DFT (PBEsol) predicts that NaAg₄Sb₂ (R-3m) (-1.5% [1-100] uniaxial strain) has an atomic volume of 22 Å³ per atom. r2SCAN meta-GGA gives Pt₃NiGeSi₃ (Pm) (+2% [100] uniaxial strain) an electronic density of states near the Fermi level (within about 0.2 eV) of 0.255 states/eV per atom. DFT (PBEsol) gives MnHgSSe (P3m1) (pressure: 2 GPa) a length of lattice vector a of 4.097 Å, a lattice parameter c of 6.646 Å, a density ρ of 6.301 g/cc, an average distance from each atom to its closest neighbor of 2.420 Å, a shortest S–neighbor distance in the first coordination shell of 2.324 Å and a distance from sulfur to the furthest atom in its first coordination sphere of 2.536 Å. PET-OMat-S (machine-learned potential) predicts that X1-Lu₂SiO₅ (-2.25% (001) biaxial strain) has an atomic volume of 12 Å³ per atom. In experiments on unstrained Lu2SiO5 (P21/c), the volume is 12.04 Å³/atom (diffraction). GFN1-xTB (tight binding) predicts that ZrWS₄ (P2/m) (pressure: 1.5 GPa) (remark: doubtful: it relaxed to a cell whose proportions differ from the given one's by over 8%) has an atomic volume of 18 Å³ per atom. DFT (PBEsol) predicts that Ba₂CaWSe₆ (I4/m) has an atomic volume of 27 Å³ per atom. DFT (PBEsol) predicts that CdGa₂O₄ (Cc) has a harmonic average of the effective mass of holes over crystal directions of 0.852 m_e. HSE06 hybrid DFT gives CrS₂ (I-42d) a maximum atom-resolved spin moment of 2.589 μB. DFT (PBE) gives beta-Cu₂HgI₄ (I-42m) (-2.4% [110] uniaxial strain) a length of lattice vector a of 6.079 Å, a lattice parameter c of 13.09 Å, a density ρ of 5.736 g/cc, an average distance from each atom to its closest neighbor of 2.664 Å, a shortest Cu–neighbor distance in the first coordination shell of 2.625 Å and a distance from copper to the furthest atom in its first coordination sphere of 2.631 Å. Measurements on unstrained Cu2HgI4 (tetragonal (red), I-42m) find a density of 6.116 g/cm³. Measurements on unstrained Cu2HgI4 (β, I-42m) find a = 6.08, c = 12.218 Å. DFT-LDA gives 1T-HfSe₂ (P-3m1) (+3% (0001) biaxial strain) an atomic volume of 24 Å³ per atom. DFT-LDA gives Cs₂Se (P6₃/mmc) (pressure: 2 GPa) a calculated band-gap energy of 2.4 eV. DFT (PBEsol) predicts that rock-salt ScN has an electronic density of states near the Fermi level (within about 0.2 eV) of 0.029 states/eV per atom, a modulus of rigidity (Hill average) of 167.8 GPa, a Young's modulus (Voigt–Reuss–Hill average) of 399.2 GPa, a C11 of 431.5 GPa, a C12 of 106.2 GPa and a C44 of 171.2 GPa. WC gives Pb₂TiReO₆ (Fm-3m) (remark: doubtful: it includes the strain energy of another functional's geometry) a ΔH_f of -1.8 eV atom⁻¹. DFT-LDA predicts that BAlAsSb (R3m) has an atomic volume of 20 Å³ per atom. DFT (PBEsol) predicts that a 2D slab of CdSb₂SnS₆ has an electron affinity (EA) of 4.9 eV. DFT (PBEsol) predicts that GaSc₅N₆ (Amm2) (-1.5% (001) biaxial strain, out-of-plane dimension fixed) has an effective mass of electrons of 0.45 m_e. DFT (PBEsol) predicts that Ni2Cu5 (C2/m) (+3.6% biaxial strain in the (001) plane, other dimensions held) (remark: doubtful) has an electronic density of states near the Fermi level (within about 0.2 eV) of 0.574 states/eV per atom and an E_strained − E_unstrained of 33.25 meV/atom. PBE+D3(BJ) predicts that ordered WSe₀.₅Te₁.₅ (P3m1) (pressure: 2 GPa) has an atomic volume of 22 Å³ per atom. WC predicts that tetragonal Mn₂Sb (P4/nmm) (remark: not the ground state) has an electronic density of states near the Fermi level (within about 0.2 eV) of 0.909 states/eV per atom, a DOS spin polarization near E_F of -18.08 % and a maximum atom-resolved spin moment of 3.682 μB. Measurements on it find an ordered moment of 2.1 μB (for Mn, site I, neutron diffraction). PET-OMAD-S (machine-learned potential) predicts that SnPbGe2 (P-4m2) (-1% uniaxial strain along [001]) has an atomic volume of 30 Å³ per atom. optB88-vdW predicts that Hg3SeTe2 (P-3m1) has an atomic volume of 27 Å³ per atom. DFT (PBE) predicts that Ba2ZrPbO6 (P4/mmm) (-1.5% biaxial strain in the (001) plane) has a strain perpendicular to the (001) plane of 0.906 %. DFT (PBE) predicts that ordered Ta₀.₅Nb₀.₅Co₃ (P-6m2) (-1.5% [11-20] uniaxial strain) has an electronic density of states near the Fermi level (within about 0.2 eV) of 0.983 states/eV per atom, an E_strained − E_unstrained of 2.936 meV/atom and an applied uniaxial stress (σ > 0 for tension) of -5.154 GPa. PET-OMat-S (machine-learned potential) predicts that YScTaNbO8 (P2) (-3.6% uniaxial strain along [001], other dimensions held) has an E_strained − E_unstrained of 13.95 meV/atom and an applied uniaxial stress (σ > 0 for tension) of -10.10 GPa.